DFT results

As measured, Ag2MoO4 (Fd-3m) has a volume of 14.45 Å³/atom (298 K, diffraction). We ran r²SCAN+rVV10 on Ag2MoO4 (#63) and found that its volume per atom is 14.8 Å3/atom.